Simulation summary

Formula & Symmetry & Case & Method & Remark & Result & measured \\
\hline
CuPt-ordered InGaSb$_2$ & - & ε_[11$\bar{2}$0] = +1%, uniaxial & DFT-PBEsol & - & min. optical phonon freq. at Γ (imag. as negative) 33.32 cm^-1 & - \\
SnZnS$_2$ & Pm, No. 6 & -1.5% equibiaxial strain in (010) & DFT (LDA) & - & volume per atom 22.6 Å³/atom & - \\
PtNi3Ge2Si2 & Pm & - & MACE-MPA-0 (machine-learned potential) & - & incompressibility 145 GPa & - \\
Cd3ZnS2Se2 & Pm & +2.4% biaxial strain in the (001) plane, other dimensions held & DFT-PBEsol & - & directional harmonic mean hole mass ⟨1/m$_h$*⟩⁻¹ 0.206 m_e; elastic strain energy 10.59 meV atom⁻¹; mean in-plane stress σ$_∥$ (positive = tensile) 2.948 GPa & - \\
intermetallic IrBi2 & P21/c & - & DFT-PBEsol & - & ⟨d⟩ from the Bi site to its 4 NNs 2.814 Å & - \\
GeBi$_4$Te$_7$ & P$\bar{3}$m1, No. 164 & +2% equibiaxial strain in (0001) & GFN1-xTB (tight binding) & - & elastic strain energy 3.490 meV atom⁻¹; mean in-plane stress σ$_∥$ (positive = tensile) 0.955 GPa & - \\
K$_6$NbPSe$_8$ & R3, No. 146 & - & DFT-PBEsol & - & calculated lowest direct band-gap energy E$_{dir}$ 1.847 eV & - \\
Ag$_6$Cu$_6$Sn$_3$Sb & Pmm2, No. 25 & - & DFT (LDA) & - & D(E) averaged from about 0.4 eV below to about 0.4 eV above E$_F$ 0.255 states/eV per atom & - \\
YSc$_2$In$_2$N$_5$ & R$\bar{3}$m, No. 166 & - & DFT-PBEsol & - & unit cell dimension a 3.297 Å; c lattice constant 39.34 Å; theoretical density 6.436 g/cc; mean nearest-neighbour distance 2.299 Å & - \\
BaMnPd2 & P4/mmm & on the lattice of BaMnAu2 & DFT-PBEsol & - & mean nearest-neighbour distance 2.897 Å; ⟨d⟩ from the Pd site to its 5 NNs 2.763 Å & - \\
GeSe & - & 2D sheet, isotropic in-plane strain of +3.2% & DFT-PBE & - & valence band maximum below the vacuum level 4.77 eV & - \\
monoclinic GaAlO$_3$ & - & - & DFT-PBE & doubtful: it includes the strain energy of another functional's geometry & formation enthalpy -2.30 eV atom⁻¹ & - \\
PbGeSi$_4$N$_8$ & Pm, No. 6 & - & GFN1-xTB (tight binding) & - & min. optical phonon freq. at Γ (imag. as negative) 67.17 cm^-1 & - \\
Hf2TiS3Se3 & P3m1 & +2.4% biaxial strain in the (0001) plane & PBE+D3(BJ) & - & elastic strain energy 11.21 meV atom⁻¹; mean in-plane stress σ$_∥$ (positive = tensile) 3.410 GPa & - \\
Ti$_4$CN$_3$ & Cmmm, No. 65 & - & DFT-PBE & - & theoretical density 5.245 g/cc; mean nearest-neighbour distance 2.125 Å; unit cell dimension a 6.040 Å; b lattice parameter 8.538 Å; c lattice constant 3.014 Å; ⟨d⟩ from the Ti site to its 6 NNs 2.134 Å & - \\
Zr$_3$GeO$_8$ & Cmmm, No. 65 & - & MACE-MPA-0+D3(BJ) (machine-learned potential) & without LO-TO splitting & highest-frequency Γ mode without LO–TO splitting 756 cm^-1 & - \\
Hf2ZrGeO8 & Cm & - & DFT-PBEsol & - & volume per atom 13.6 Å³/atom & - \\
Ge$_2$Sb$_2$Se$_5$ & Cm, No. 8 & +1.6% (010) biaxial strain, out-of-plane dimension fixed & MACE-MPA-0 (machine-learned potential) & - & elastic strain energy 10.25 meV atom⁻¹; mean in-plane stress σ$_∥$ (positive = tensile) 0.934 GPa & - \\
Ba$_2$ZnSb$_2$ & Ibam, No. 72 & +1% equibiaxial strain in (001) & PBE+D3(BJ) & - & calculated lowest direct band-gap energy E$_{dir}$ 0.519 eV & - \\
HfLiTeSe & R3m, No. 160 & at 8 gigapascals & PET-MAD-S 1.6 (machine-learned potential) & - & volume per atom 19.7 Å³/atom & - \\
AgCrSe2 & R3m & -1.5% biaxial strain in the (11-20) plane & DFT-PBE & - & volume per atom 21.1 Å³/atom & unstrained AgCrSe2 (R3m): volume 20.74 Å³/atom (300 K, diffraction) \\
CuIn$_2$Se$_3$Br & P1, No. 1 & ε_[100] = -1%, uniaxial & DFT-PBE & - & volume per atom 29.3 Å³/atom & - \\
GdNi & Cmcm, No. 63 & - & DFT-PBE & - & volume per atom 20.6 Å³/atom & volume 20.66 Å³/atom (diffraction) \\
Ba2LaRuO6 (barium lanthanum ruthenium oxide) & C2/m & - & DFT-r2SCAN & - & formation enthalpy -2.71 eV atom⁻¹ & - \\
HgZnS$_2$ & P3m1, No. 156 & +1% equibiaxial strain in (10$\bar{1}$0) & Stillinger-Weber (force field) & - & min. optical phonon freq. at Γ (imag. as negative) 68.73 cm^-1 & - \\
rutile TiO$_2$ & P4$_2$/mnm, No. 136 & - & DFT-PBEsol & - & calculated lowest direct band-gap energy E$_{dir}$ 1.831 eV & smallest direct gap 3.2 eV (rutile) \\
Zn$_2$SeTe & Pmn2$_1$, No. 31 & - & DFT-HSE06 & - & calculated bandgap energy 1.71 eV & ZnSe0.5Te0.5 (alloy, F-43m): band gap 2.3 eV \\
Sn$_2$PtS$_4$Se$_2$ & P3m1, No. 156 & at 1 gigapascals & DFT (LDA) & - & volume per atom 20.4 Å³/atom & - \\
LiAu$_7$O$_4$ & C2/m, No. 12 & - & DFT-PBE & - & theoretical density 11.53 g/cc; mean nearest-neighbour distance 2.010 Å; unit cell dimension a 6.580 Å; b lattice parameter 6.718 Å; c lattice constant 9.452 Å; conventional unit-cell parameter β 91.75 degrees & - \\
WC-type TaC & P-6m2 & - & DFT-PBEsol & without LO-TO splitting & highest-frequency Γ mode without LO–TO splitting 520 cm^-1 & - \\
SiGe$_5$N$_8$ & I$\bar{4}$, No. 82 & +2% (001) biaxial strain, out-of-plane dimension fixed & HSE06@PBE & - & calculated lowest direct band-gap energy E$_{dir}$ 2.985 eV & - \\
LaCuOSe & P4/nmm, No. 129 & +3% equibiaxial strain in (001) & GW (G0W0 from PBE) & - & calculated bandgap energy 2.33 eV & unstrained LaCuOSe (P4/nmm): band gap 2.82 eV \\